DFT results

| formula | symmetry | system | method | remark | result | experiment |
|---|---|---|---|---|---|---|
| Cs2SiF6 | Fm-3m | +2% uniaxial strain along [111], other dimensions held | PBEsol | - | minimum optical phonon frequency ω_min at the Γ point (imaginary modes negative) 56.38 1/cm; ⟨ε_∞⟩ 2.033; mean long-wavelength refractive index 1.426; birefringence Δn (n_e − n_o) -0.001 | unstrained Cs2SiF6 (cubic, Fm-3m): refractive index 1.391 (at 589 nm) |
| hexagonal ReB2 | P63/mmc | -1% uniaxial strain along [1-100] | r²SCAN | without LO-TO splitting | highest Γ-point phonon frequency 803 1/cm | - |
| LaLuAl₂O₆ | I-42m, #121 | (100) in-plane biaxial strain of +2.4% | PBEsol | - | atomic volume 11 Å³/atom | - |
| ordered In₀.₅Ga₀.₅As | P3m1, #156 | - | PET-OMat-S (machine-learned potential) | - | atomic volume 27 Å³/atom | - |
| Sr₂ZrFeO₆ | Fm-3m, #225 | uniaxial [110] strain of -1.6% | PBE | - | DOS within ~0.2 eV of E_F 0.360 states/eV per atom; DOS spin polarization near E_F -99.99 %; maximum local spin moment 1.599 μB; elastic strain energy 2.324 meV/atom; uniaxial stress (tension positive) -3.690 GPa | - |
| ordered InSe₀.₅S₀.₅ | P-6m2, #187 | (0001) in-plane biaxial strain of +0.75% | PBE+D3(BJ) | - | atomic volume 28 Å³/atom | - |
| ordered PbS₀.₅Se₀.₅ | P-4m2, #115 | - | PBE | doubtful | m_h* (harmonic average over directions) 0.575 m₀ | - |
| Zn4SSe3 | Pm | - | PBE+D3 | - | atomic volume 22 Å³/atom | - |
| InGaAlP3 | Cm | - | GFN1-xTB (tight binding) | - | incompressibility 72 GPa | - |
| NiZnO2 | P-4m2 | - | rigid-ion Morse (force field) | not the ground state; doubtful: it relaxed to a cell whose proportions differ from the given one's by over 8% | modulus of rigidity (Hill average) 35.72 GPa; Hill-averaged Young's modulus 99.16 GPa; maximum phonon frequency at Γ (simulation cell) 624.9 1/cm | - |
| CoIr₂NiSi₄ | Pm, #6 | - | PBE | - | shortest bond length from Si to its first coordination sphere 2.315 Å; first-shell Si bond distance (max.) 2.756 Å | - |
| ordered Ta₀.₂₅Nb₀.₇₅ | Fm-3m, #225 | - | PBEsol | - | density 10.89 g/cc; average nearest-neighbor distance 2.834 Å; cell length a 6.545 Å; average of the 8 shortest interatomic distances from the Nb site 2.834 Å | - |
| BeTeO₄ | I-4, #82 | [100]–[001] shear strain: +1.8% | r²SCAN | - | average nearest-neighbor distance 1.655 Å; shortest bond length from Te to its first coordination sphere 1.816 Å; first-shell Te bond distance (max.) 1.816 Å | - |
| RbCrGeO₄ | P6₃, #173 | - | PBE+U | - | maximum local spin moment 2.850 μB | - |
| ordered ZnS₀.₆Se₀.₄ | R3m, #160 | under 1 GPa pressure | PET-OMAD-S (machine-learned potential) | - | atomic volume 20 Å³/atom | - |
| AlIn₂P₂As | I-4m2, #119 | - | PET-OMAD-S (machine-learned potential) | - | atomic volume 24 Å³/atom | - |
| MgSc2ZrO6 | P21/c | - | PBE | doubtful | effective mass of electrons 1.89 m₀ | - |
| Ga₂AlSb₃ | Imm2, #44 | under 4.5 GPa pressure | LDA | - | computed energy gap 0.6 eV | - |
| epsilon-TiH2 | I4/mmm | -0.8% biaxial strain in the (001) plane | vdW-DF2 | - | DOS within ~0.2 eV of E_F 0.630 states/eV per atom; average band velocity magnitude at E_F 1.840 10⁵ m/s; elastic strain energy 0.570 meV/atom; avg. in-plane stress (+ = tension) -0.247 GPa | - |
| BiI₃ | P-31m, #162 | - | r2SCAN+rVV10 | - | atomic volume 43 Å³/atom | BiI3 (R-3): volume 42.23 Å³/atom (diffraction) |
| CsCl-type CoAl | - | under 12 GPa pressure | EAM (force field) | - | atomic volume 10 Å³/atom | - |
| PbGePAs | R3m, #160 | - | LDA | - | atomic volume 28 Å³/atom | - |
| ordered Si₀.₅Ge₀.₂₅Sn₀.₂₅ | P-4m2, #115 | (001) in-plane biaxial strain of -2% | PBEsol | without LO-TO splitting | highest Γ-point phonon frequency 385 1/cm | - |
| InGaAl2O6 | Cm | - | MACE-MPA-0 (machine-learned potential) | - | minimum optical phonon frequency ω_min at the Γ point (imaginary modes negative) 106.0 1/cm | - |
| AgLi5AlSn | R3m | - | PBEsol | - | heat of formation -0.3 eV/atom | - |
| NaInS₂ | Pna2₁, #33 | - | PBEsol | - | incompressibility 32 GPa | - |
| In₅GaAs₆ | Cm, #8 | - | HSEsol | - | computed energy gap 0.2 eV | - |
| Mg4ZnO5 | I4/m | -1% biaxial strain in the (001) plane | PET-OMAD-S (machine-learned potential) | - | atomic volume 9 Å³/atom | - |
| CsOs2O6 | Fd-3m | - | r²SCAN | - | atomic volume 15 Å³/atom | - |
| ordered Hf₀.₅Ti₀.₅O₂ | P2₁, #4 | - | PBEsol | doubtful | effective mass of electrons 2.16 m₀ | - |
| CsBr | Pm-3m, #221 | in the TlBr lattice | WC | - | m_h* (harmonic average over directions) 0.705 m₀ | - |
| FeNbSe4 | P-6m2 | +2.4% biaxial strain in the (0001) plane, other dimensions held | r²SCAN | - | magnetic moment per atom 0.4 Bohr magnetons per atom | - |